Simulation summary

tetragonal Fe1 La1 Si3 (I4mm, tetragonal) was studied in optB88-vdW, where its calculated band gap equals 0.00 eV.

tetragonal Al3 Ni1 Pt1 Rh1 (P4mm, tetragonal) (+1.2% uniaxial strain along [110]) was studied in HISS+SOC, where its calculated band gap equals 0.00 eV.

Within PBEsol, tetragonal Ag1 Cu1 S4 Si1 Zn1 (I$\bar{4}$, tetragonal) is found to have a calculated band gap of 1.11 eV.

Zn3Ga2Se6 (R3) (+2% biaxial strain in the (10-10) plane, other dimensions held) was studied in r2SCAN, where its calculated band gap equals 1.61 eV.

tetragonal Ba2 Fe1 O6 Ta1 (P4/mmm, tetragonal) (+1.6% biaxial strain in the (001) plane) was studied in BLYP (remark: not the ground state), where its calculated band gap equals 0.00 eV.

monoclinic O8 Sr1 V3 (P2$_1$/m, monoclinic) was studied in HSE06, where its calculated band gap equals 2.77 eV.

Within HSE06, ZrCrSb (Pnma) (-0.8% uniaxial strain along [010]) is found to have a calculated band gap of 0.00 eV.

orthorhombic Al5 Au1 Mo1 Ti1 (Pmm2, orthorhombic) was studied in HSE06, where its calculated band gap equals 0.00 eV.

α-Si$_3$N$_4$ (+5.4% shear strain between [0001] and [11-20]) was studied in r2SCAN, where its calculated band gap equals 5.17 eV. When unstrained Si3N4 (P31c) is measured, the optical gap is 5.6 eV (powder, diffuse reflectance edge).

monoclinic Cu2 K1 Rb3 Sb2 (Pm, monoclinic) (-1.2% uniaxial strain along [100]) was studied in DD-RSH-CAM, where its calculated band gap equals 1.99 eV.

tetragonal Co1 Ir1 Si2 V2 (P$\bar{4}$m2, tetragonal) (-2% uniaxial strain along [110]) was studied in PBEsol (remark: doubtful: the gap is so narrow that the bands may be crossed or inverted), where its calculated band gap equals 0.09 eV.

trigonal Cd3 S1 Se5 Sn3 (P3m1, trigonal) (on the lattice of Pb3Cd3SSe5) was studied in SCAN, where its calculated band gap equals 0.69 eV.

Within PBEsol+DMFT, rhombohedral Ni1 O3 V1 (R$\bar{3}$, rhombohedral) is found to have a calculated band gap of 0.00 eV.

Within HSE06, cubic Ba2 Ir1 Pt1 Se6 (Fm$\bar{3}$m, cubic) (at 2 GPa) is found to have a calculated band gap of 0.00 eV.

Within HSE06, KNa2Au3AsP (Cm) (Cm order) is found to have a calculated band gap of 0.57 eV.

Within rSCAN, rhombohedral Ga2 Nb3 W3 (R32, rhombohedral) (+1.5% biaxial strain in the (11-20) plane) is found to have a calculated band gap of 0.00 eV.

cubic Al1 Co1 Ir1 (F$\bar{4}$3m, cubic) was studied in r2SCAN, where its calculated band gap equals 0.00 eV.

CdIn2Se4 (P-42m) (on the lattice of MgIn2Se4) was studied in HSE06, where its calculated band gap equals 1.85 eV. As measured, unstrained CdIn2Se4 (α, P-42m) has a band gap of 1.55 eV (indirect, photoconductivity).

Bi3As5Te6 (Pm) (-1% biaxial strain in the (001) plane) was studied in HSE06, where its calculated band gap equals 0.00 eV.

Within rSCAN, trigonal Al2 N2 Nb1 Zr3 (P3m1, trigonal) is found to have a calculated band gap of 0.00 eV.

trigonal Ga1 In2 N3 Ni9 (P$\bar{3}$m1, trigonal) was studied in LAK, where its calculated band gap equals 0.00 eV.

Within HISS, triclinic Hf1 Se2 Te6 Ti1 V2 (P1, triclinic) (on the lattice of HfTiZr2Se2Te6) is found to have a calculated band gap of 0.00 eV.

tetragonal As1 Mn1 O1 Sc1 (P4/nmm, tetragonal) (spins 90° spiral) was studied in LDA, where its calculated band gap equals 0.00 eV.

Within DD-RSH-CAM, triclinic C$_4$H$_{12}$I$_4$N$_2$ (P$\bar{1}$, triclinic) is found to have a calculated band gap of 3.46 eV.

trigonal F6 Na2 Ti1 (P$\bar{3}$1m, trigonal) (on the lattice of Na2ZrF6) was studied in HSE06, where its calculated band gap equals 7.04 eV.

Within LDA, orthorhombic Ba1 La2 Mg1 O5 (Immm, orthorhombic) is found to have a calculated band gap of 2.55 eV.

orthorhombic Au5 Ta1 (Cmmm, orthorhombic) was studied in r2SCAN, where its calculated band gap equals 0.00 eV.

Within revPBE0, ScSb3Se4Te2 (Cm) (-3% uniaxial strain along [010], other dimensions held) is found to have a calculated band gap of 1.43 eV.

monoclinic Pb7 S6 Se2 Sn1 (C2/m, monoclinic) (-0.5% biaxial strain in the (100) plane) was studied in GW (G0W0 from r2SCAN), where its calculated band gap equals 0.43 eV.

Sc2VPO8 (I-4m2) was studied in DD-r2SCANH, where its calculated band gap equals 5.35 eV. In the lab, ScV0.5P0.5O4 (alloy, I41/amd) shows a band gap of 3.46 eV (295 K, diffuse reflectance).

Within LDA, rhombohedral Bi2 Se2 Te1 (R3m, rhombohedral) (remark: doubtful: the gap is so narrow that the bands may be crossed or inverted) is found to have a calculated band gap of 0.14 eV. As measured, Bi2 Se2 Te1 (alloy, R-3m) has a band gap of 0.25 eV (ARPES at 10-80 K).

LaY2O4I (P4/mmm) was studied in r2SCAN0, where its calculated band gap equals 4.26 eV.